Crystal, Symmetry, experiment, Method, Formation energy [eV per atom]
ordered Hf0.5Ti0.5O2, "P21212, orthorhombic", "HfTiO4 (orthorhombic alpha-PbO2 type, disordered, Pbcn): formation enthalpy = -2034 kJ/mol, or -3.513 eV/atom (powder, 298 K, oxide-melt solution calorimetry with tabulated oxide enthalpies)", HSE06, -3.37
Ga23Sn6IrO48, "P1, triclinic", -, r2SCANh, -1.99
Ni3PtN, "Pm-3m, cubic", -, r²SCAN, -0.03
ReB2-type manganese diboride, "P63/mmc, hexagonal", "MnB2 (hexagonal, P6/mmm): formation enthalpy = -94.1 kJ/mol (298.15 K)", r²SCAN, -0.23
La15AgCu16O48, "Cm, monoclinic", -, r2SCAN+U, -2.12
Mg6PdO8, "Fm-3m, cubic", -, r²SCAN, -2.53
SrCa3Sn6Ge2P8, "R-3m, rhombohedral", -, r²SCAN, -0.56
PtInSn, P4/mbm, -, r²SCAN, -0.40
Na6WO4(O2)2, "P31m, trigonal", -, r²SCAN, -1.63
CsAlWSi2N5, "P3, trigonal", -, r2SCAN+rVV10, -1.09
LiMoO2, "P-1, triclinic", -, r²SCAN, -2.11
LuNb4Se8, "P63/mmc, hexagonal", -, r2SCAN+rVV10, -1.26
Ba3Cr4P4, "I4/mmm, tetragonal", -, r2SCAN+rVV10, -0.82
Ni8HfNb15O48, "P1, triclinic", -, r2SCAN+U, -2.65
orthorhombic antimony sesquioxide, "Pccn, orthorhombic", "formation enthalpy = -165.4 kcal/mol, or -1.434 eV/atom (I, orthorhombic, 298 K)", r²SCAN, -1.40
La4YAu2Bi, "I4/mcm, tetragonal", -, r2SCAN+rVV10, -0.79
ReN2H, "P63mc, hexagonal", -, r2SCAN+rVV10, -0.27
PtW8O23, "P1, triclinic", -, HSE06, -1.95
Sc3O, P6322, -, r²SCAN, -1.57
RbAg7Bi8F32, P4/mmm, -, r2SCAN0, -2.22
K2Zr4O3N3, "P-3m1, trigonal", -, r²SCAN, -2.24
Zn12InHfTi4O7N11, Pc, -, r²SCAN, -1.22
Fe2Pt, I41/amd, -, r²SCAN, -0.22
V3Fe3Si2, "R-3m, rhombohedral", -, r²SCAN, -0.27
RbKBiNbO6, "Pc, monoclinic", -, r²SCAN, -1.97
LiAlC, R-3m, -, r²SCAN, -0.23
La2Cu2O5, Pbam, -, r2SCAN+U, -2.45
tin(II) sulfate, "Pnma, orthorhombic", formation enthalpy = -887 kJ/mol, r²SCAN, -1.47
Heusler Ni2ZnGe, -, -, r²SCAN, -0.21
Sc2B3C, "Fmmm, orthorhombic", -, r²SCAN, -0.82
MgAl2Te4, Pc, -, r2SCAN+rVV10, -0.68
kesterite CZSiS, -, -, r²SCAN, -0.69